| Formula | Space group | System | Functional | Remark | Result | measured |
|---|---|---|---|---|---|---|
| orthorhombic InGa5P6 | No. 25 | Al_Ga (site 1 of 3), 3.33% Al | DD-PBE0+SOC | doubtful: differences from other cells or methods may come from unequal k-meshes, smearings or other settings | theoretical maximum gap around the Fermi energy 2.028 eV; theoretical energy of the lowest unoccupied state relative to the highest occupied state 2.028 eV | - |
| tetragonal ordered In0.125Ga0.875P | No. 119 | - | HSE06 hybrid DFT | - | theoretical maximum gap around the Fermi energy 2.208 eV; theoretical energy of the lowest unoccupied state relative to the highest occupied state 2.208 eV | - |
| Y6ScInN8 | P2/m | - | DFT-LDA | - | theoretical maximum gap around the Fermi energy 0.372 eV; theoretical energy of the lowest unoccupied state relative to the highest occupied state 0.372 eV | - |
| orthorhombic BaTa6O16 | No. 38 | - | DD-PBE0 | - | theoretical maximum gap around the Fermi energy 4.058 eV; theoretical energy of the lowest unoccupied state relative to the highest occupied state 4.058 eV | - |
| monoclinic CoCNO2H5Cl2 | No. 15 | neutral V_H (site 2 of 3), 48-atom cell | HSE06 hybrid DFT | - | theoretical maximum gap around the Fermi energy 3.394 eV; theoretical energy of the lowest unoccupied state relative to the highest occupied state 0.645 eV; net spin magnetization integrated over the cell 13 μB; maximum spin magnetic moment on a single atom 2.674 μB | - |
| tetragonal TiRuZn | No. 107 | neutral V_Zn, 27-atom cell | HSE06 hybrid DFT | - | theoretical maximum gap around the Fermi energy 0.443 eV; theoretical energy of the lowest unoccupied state relative to the highest occupied state 0.000 eV | - |
| tetragonal Cu2GaAlS4 | No. 121 | - | DFT-LDA | - | theoretical maximum gap around the Fermi energy 0.747 eV; theoretical energy of the lowest unoccupied state relative to the highest occupied state 0.747 eV | - |
| hexagonal cadmium(II) selenide | - | Pd_Cd, 1 in 18 | DD-RSH-CAM | doubtful | theoretical maximum gap around the Fermi energy 1.399 eV; theoretical energy of the lowest unoccupied state relative to the highest occupied state 1.399 eV | undoped CdSe (α, P63mc): band gap 1.74 eV (298 K) |
| tetragonal InGa6AlN8 | No. 115 | neutral Al_Ga (site 1 of 2), 32-atom cell | HSE06 hybrid DFT | - | theoretical maximum gap around the Fermi energy 2.834 eV; theoretical energy of the lowest unoccupied state relative to the highest occupied state 2.834 eV | - |
| hexagonal Sr7H12Br2 | No. 174 | - | r2SCAN+rVV10 | - | theoretical maximum gap around the Fermi energy 4.228 eV; theoretical energy of the lowest unoccupied state relative to the highest occupied state 4.228 eV | - |
| HgZnTe2 | P1 | neutral Te vacancy (site 6 of 6), 24-atom cell | evGW0@r2SCAN | - | theoretical maximum gap around the Fermi energy 1.565 eV; theoretical energy of the lowest unoccupied state relative to the highest occupied state 1.565 eV | - |
| tetragonal ScSbO4 | No. 109 | Sn_Sb, 1 in 4 | mBJ | - | theoretical maximum gap around the Fermi energy 2.479 eV; theoretical energy of the lowest unoccupied state relative to the highest occupied state 0.062 eV | - |
| wolframite-type magnesium wolframate | - | Au_Mg, 1 in 4 | M08-SO | - | theoretical maximum gap around the Fermi energy 1.917 eV; theoretical energy of the lowest unoccupied state relative to the highest occupied state 0.000 eV | MgWO4 (P2/c): optical gap 4.17 eV (at an unstated temperature, by ultraviolet–visible spectroscopy, on a sample made by solid-state reaction) |
| monoclinic La3SbO3 | No. 12 | Ge_Sb, 25% Ge | HSE06 hybrid DFT | doubtful: a missing or small moment may come from starting with too little spin, or none | theoretical maximum gap around the Fermi energy 0.686 eV; net spin magnetization integrated over the cell 0.000 μB; maximum spin magnetic moment on a single atom 0.000 μB | - |
| akimotoite (magnesium metasilicate) | No. 148 | Mo_Mg, 1 in 8 | B1WC | - | theoretical maximum gap around the Fermi energy 3.695 eV; net spin magnetization integrated over the cell 2 μB; maximum spin magnetic moment on a single atom 1.649 μB | undoped MgSiO3 (enstatite, Pbca): band gap 8.8 eV (300 K, normal-incidence specular reflectance) |
| orthorhombic La2CN3Cl | No. 65 | neutral V_Cl, 28-atom cell | HSE06 hybrid DFT | - | theoretical maximum gap around the Fermi energy 1.622 eV; theoretical energy of the lowest unoccupied state relative to the highest occupied state 0.461 eV; net spin magnetization integrated over the cell 1 μB; maximum spin magnetic moment on a single atom 0.026 μB | - |
| monoclinic fergusonite lutetium orthoniobate | - | Pt_Lu, 1 in 4 | HISS | - | theoretical maximum gap around the Fermi energy 2.872 eV; theoretical energy of the lowest unoccupied state relative to the highest occupied state 2.872 eV; net spin magnetization integrated over the cell 1 μB; maximum spin magnetic moment on a single atom 0.616 μB | - |
| orthorhombic disodium acetylide | No. 71 | Li_Na, 1 in 16 | r2SCAN0 | - | theoretical maximum gap around the Fermi energy 5.625 eV; theoretical energy of the lowest unoccupied state relative to the highest occupied state 5.625 eV | - |
| cubic Y2O3 | Ia-3 | Au substituting for Y (site 1 of 2), 1 in 16 | HSE06 hybrid DFT | doubtful | theoretical maximum gap around the Fermi energy 2.261 eV | undoped Y2O3 (Ia-3): band gap 5.5 eV |
| SrSnO3 | R-3c | Sb substituting for Sn, 1 in 8 | r2SCAN+rVV10 | - | theoretical maximum gap around the Fermi energy 2.249 eV; theoretical energy of the lowest unoccupied state relative to the highest occupied state 0.000 eV | undoped SrSnO3 (Pnma): band gap 4.0 eV (approximate value) |
| Zn7S5Se2 | Imm2 | neutral S vacancy (site 3 of 3), 28-atom cell | HSE06 hybrid DFT | - | theoretical maximum gap around the Fermi energy 2.578 eV; theoretical energy of the lowest unoccupied state relative to the highest occupied state 2.578 eV | - |
| cubic barium metastannate | - | - | optB88-vdW | - | theoretical maximum gap around the Fermi energy 0.521 eV; theoretical energy of the lowest unoccupied state relative to the highest occupied state 0.521 eV | band gap 3.1 eV (perovskite) |
| Zn4S3Te | R3m | neutral Zn vacancy (site 1 of 4), 32-atom cell | DFT-LDA | - | theoretical maximum gap around the Fermi energy 0.797 eV; theoretical energy of the lowest unoccupied state relative to the highest occupied state 0.000 eV | - |
| ZrSn3S8 | P3m1 | As substituting for S (site 4 of 8), 1 in 24 | RS-DDH | doubtful: a hybrid seldom loses a moment, so this one has probably kept a false state from its start | theoretical maximum gap around the Fermi energy 0.903 eV; theoretical energy of the lowest unoccupied state relative to the highest occupied state 0.000 eV; net spin magnetization integrated over the cell 0.000 μB; maximum spin magnetic moment on a single atom 0.000 μB | - |